DFT results

At the r2SCAN+D3(BJ) level, Ag2LiAsSe4 (I-4) shows a cell volume per atom of 24.6 Å^3/atom.
At the DFT (PBEsol) level, AlN (F-43m) (P = 1.5 GPa) shows a cell volume per atom of 10.4 Å^3/atom. Experimentally, AlN (P63mc) at ambient pressure has a volume of 10.43 Å³/atom (diffraction).